DFT results

| Formula | Space group | Case | Theory | Remark | Result | measured |
|---|---|---|---|---|---|---|
| trigonal Mg6Cu2Pd | P-3m1 | - | DFT (PBEsol) | - | volume 17.2 Å³ per atom | - |
| tetragonal BaMg2InGa | I4mm | - | DFT (PBEsol) | - | density of states within about 0.2 eV of the Fermi level 0.501 states/eV per atom; shear modulus (Hill average) 26.47 GPa; Young's modulus (Hill average) 64.78 GPa; elastic constant C11 76.09 GPa; elastic constant C12 14.01 GPa; elastic constant C13 27.08 GPa | - |
| orthorhombic ordered Sc0.75Al0.25N | Cmmm | - | DFT (PBEsol) | - | volume 10.5 Å³ per atom | - |
| rhombohedral Ca2Ga4SO7 | R3m | - | r2SCAN-L | - | volume 12.6 Å³ per atom | - |
| hexagonal CuAg3 | P-6m2 | - | DFT (PBEsol) | - | formation energy 0.08 eV per atom | - |
| rhombohedral In7P3AsSb3 | R3m | - | DFT (PBEsol) | without LO-TO splitting | highest zone-center phonon frequency 306 cm⁻¹ | - |
| tetragonal Y2HfGa5 | I4mm | - | PET-OMat-S (machine-learned potential) | - | lowest optical phonon at the zone centre (negative if imaginary) 47.09 cm⁻¹ | - |
| cubic TaFeAuAl | F-43m | - | DFT (PBEsol) | not the ground state | net magnetic moment 0.36 μB per atom | - |
| tetragonal Mg2ScPb | P4/mmm | - | hybrid DFT (HSE06) | - | calculated band gap 0.00 eV | - |
| rhombohedral In2Al2AsSb3 | R3m | - | DFT (PBEsol) | - | volume 30.2 Å³ per atom | - |
| monoclinic Y6C2NO3 | C2/m | pressurized to 2 GPa | r2SCAN+SOC | - | calculated band gap 0.00 eV | - |
| cubic CrTiCoSi | F-43m | - | DFT (PBEsol) | - | calculated band gap 0.00 eV | - |
| orthorhombic SnSi5 | Cmc2_1 | - | DFT-LDA | - | lowest optical phonon at the zone centre (negative if imaginary) 23.47 cm⁻¹ | - |
| Ga2Se2Te | I41md | +1% uniaxial strain along [001], other dimensions held | DFT (PBEsol) | without LO-TO splitting | highest zone-center phonon frequency 282 cm⁻¹ | - |
| monoclinic InAl2As2P | Pm | - | rSCAN | - | calculated smallest direct gap 1.839 eV | - |
| rhombohedral HgZn3Se2Te2 | R3m | - | DFT (r2SCAN) | - | lattice constant a 4.237 Å; lattice constant c 42.02 Å; density 6.176 g/cm³; mean distance to the nearest neighbour 2.553 Å | - |
| tetragonal Ta2NbC2Si | I4mm | - | hybrid DFT (HSE06) | - | elastic constant C33 368.6 GPa; elastic constant C44 87.61 GPa; Poisson's ratio (Hill average) 0.257; longitudinal speed of sound in a polycrystal 6.215 km/s; transverse speed of sound in a polycrystal 3.555 km/s; elastic Debye temperature 488.9 K | - |
| orthorhombic Li5NBr2 | Immm | sheared by +3.38% between the [010] and [100] axes | PET-OMat-S (machine-learned potential) | - | lowest optical phonon at the zone centre (negative if imaginary) 76.65 cm⁻¹ | - |
| orthorhombic Nb2V3Cr | Cmmm | - | PET-OMat-S (machine-learned potential) | - | transverse speed of sound in a polycrystal 1.448 km/s; elastic Debye temperature 200.1 K | - |
| ScMoN3 | Cmcm | - | mBEEF | - | mean electron effective mass 0.72 electron masses | - |
| orthorhombic ordered Mo1.5W0.5N | Pmm2 | - | LAK | doubtful: it includes the strain energy of another functional's geometry | energy of mixing from Mo2N and W2N in the Pmmn structure -10.95 meV/atom | - |
| cubic ZrCu2Cd | Fm-3m | fixed ZrCu2Ga cell | DFT (PBEsol) | - | density of states within about 0.2 eV of the Fermi level 0.324 states/eV per atom; mean Fermi velocity 5.757 10⁵ m/s | - |
| tetragonal ordered Ge0.75Si0.25 | P-4m2 | - | hybrid DFT (HSE06) | - | calculated smallest direct gap 1.248 eV | - |
| rhombohedral Sn5SSe3Te | R3m | uniaxial [0001] strain of +1.5% | DFT-LDA | - | calculated band gap 0.00 eV | - |
| D022 NbPd3 | I4/mmm | - | hybrid DFT (HSE06) | - | volume 15.1 Å³ per atom | volume = 14.90 Å³/atom (diffraction) |
| Sr3BAsO3 | P63/mmc | - | hybrid DFT (HSE06) | - | calculated smallest direct gap 2.965 eV | - |
| PbSi4C5 | R3m | - | DFT (PBEsol) | - | lowest optical phonon at the zone centre (negative if imaginary) 75.86 cm⁻¹ | - |
| rhombohedral AuIrTe2 | R-3m | - | DFT (PBEsol) | - | shear modulus (Hill average) 23.85 GPa; Young's modulus (Hill average) 65.67 GPa; elastic constant C11 119.2 GPa; elastic constant C12 48.88 GPa; elastic constant C13 68.22 GPa | - |
| Dion–Jacobson layered perovskite CsSr2Nb3O10 | - | - | HLE16 | - | mean electronic relative permittivity 4.358; long-wavelength refractive index (mean over directions) 2.088; birefringence (extraordinary less ordinary index) -0.251 | - |
| tetragonal SrTaNO2 | P4mm | - | DFT (PBEsol) | - | formation energy -2.49 eV per atom | - |
| tetragonal Ti2PdAg | P4/mmm | - | WC | - | mean Fermi velocity 3.148 10⁵ m/s | - |
| orthorhombic In3P2As | Pmn2_1 | - | hybrid DFT (HSE06) | - | calculated smallest direct gap 0.979 eV | - |